DFT results

| Compound | Symmetry | System | Method | Remark | Result | measured |
|---|---|---|---|---|---|---|
| SnSi2C3 | P3m1 | - | PET-OMAD-S+D3(BJ) (machine-learned potential) | without LO-TO splitting | highest zone-center phonon frequency 865 cm⁻¹ | - |
| SrIn₂P₂ (strontium indium phosphide) | P6₃/mmc, hexagonal | - | SCAN | - | mean electron effective mass 0.10 electron masses | - |
| Si₇C | P-43m, cubic | +0.8% biaxial strain in the (111) plane | PET-OMat-S (machine-learned potential) | - | energy relative to the unstrained cell 1.601 meV/atom; mean in-plane stress, positive in tension 1.834 GPa | - |
| cubic lead hafnium oxide | - | - | LAK | - | calculated smallest direct gap 3.111 eV | PbHfO3 (perovskite, Pbam): band gap 3.4 eV (optical measurement) |
| delafossite copper aluminum dioxide | R-3m, rhombohedral | -1.6% biaxial strain in the (0001) plane | WC | doubtful | hole mass (harmonic mean over directions) 1.074 m_e | unstrained CuAlO2 (delafossite 3R, R-3m): hole mass 0.6 m_e (single crystal, in the basal plane, 300 K, ARPES) |
| W₂SSe₃ | P3m1, trigonal | - | HSE06@PBE | - | calculated band gap 1.2 eV | - |
| H₄MnO₂BrCl | Cm, monoclinic | +1.5% uniaxial strain along [010] | r2SCAN meta-GGA | doubtful | hole mass (harmonic mean over directions) 1.844 m_e | - |
| HfSSe | P3m1, trigonal | - | MACE-MPA-0+D3(BJ) (machine-learned potential) | - | volume 23 Å³ per atom | - |
| SnPb3Se2Te2 | Pm | - | rVV10 | - | volume 33 Å³ per atom | - |
| Li₂MnFeO₄ (lithium manganese iron oxide) | P2, monoclinic | -0.75% uniaxial strain along [010] | optB88-vdW | - | net magnetic moment 0.0 μB per atom | - |
| Sb2SeTe2 | - | sheet, +0.75% uniaxial strain along a shortest lattice vector | r2SCAN meta-GGA | doubtful | hole mass (harmonic mean over directions) 0.508 m_e | - |
| Ge3Si5 | Cmm2 | - | PET-OMat-S (machine-learned potential) | - | volume 22 Å³ per atom | - |